r2SCAN meta-GGA run on Sb₂Ge₂Se₅ (P3̄m1) (remark: doubtful: it includes the strain energy of another functional's geometry) finished: heat of formation = -0.20 eV per atom
DFT-LDA run on AuSbS₂ (P4mm), 2D form, thickness 1 layer finished: calculated electronic band gap = 0.00 eV
GGA-PBEsol run on ScCu₂N₂Cl (P6̄m2) finished: elastic constant C33 = 288.8 GPa, elastic constant C44 = 32.99 GPa, ν (Hill average) = 0.342, vL (polycrystal) = 6.212 km/s, polycrystalline shear wave velocity = 3.048 km/s, Debye temperature ΘD from the average sound velocity = 438.4 K
DFT-LDA run on (110)-oriented AgCuAl₂ surface (Pmmm), 6.1 Å thick film finished: work function φ = 4.46 eV
PET-OMAD-S (machine-learned potential) run on ordered Ga₀.₂Al₀.₈Sb (Imm2) finished: average volume per atom = 29.0 A^3/atom
r2SCAN meta-GGA run on In₂SnPb (I4̄2d) (remark: doubtful: it includes the strain energy of another functional's geometry) finished: heat of formation = 0.07 eV per atom
GGA-PBEsol run on Ta2O5 (Cmmm), (010) surface, 19.5 Å film finished: surface energy σ = 0.75 J m⁻²
DFT-LDA run on (010)-oriented oP10-CrB₄ surface, 10.9 Å thick film finished: work function φ = 6.15 eV
DFT-LDA run on ilmenite-type MnGeO₃ (R3̄), substitutional antimony on the germanium site, 1 out of 8 finished: net magnetic moment of the simulation cell (spin only) = 0.926 Bohr magnetons, maximum spin magnetic moment on a single atom = 4.694 Bohr magnetons
MACE-MPA-0+D3(BJ) (machine-learned potential) run on Sc₂Te₃ (R3̄m) finished: average volume per atom = 28.2 A^3/atom; vs measured: Sc2Te3 (Fddd): volume = 29.41 Å³/atom (298 K, diffraction)
GGA-PBEsol run on LaCoSi (P4/nmm), neutral hydrogen in an interstitial position, cell size N_atoms = 24 (remark: doubtful) finished: net magnetic moment of the simulation cell (spin only) = 1.748 Bohr magnetons
r2SCAN meta-GGA run on GaAl2Sb2As (Cm), Sn substituting for Al, 1 in 10 finished: unit-cell parameter a = 7.395 Å, unit-cell edge length b = 12.80 Å, cell length c = 4.314 Å, ⟨d⟩ from the doped site to its 4 NNs = 2.781 Å, change in average atomic volume = 2.289 %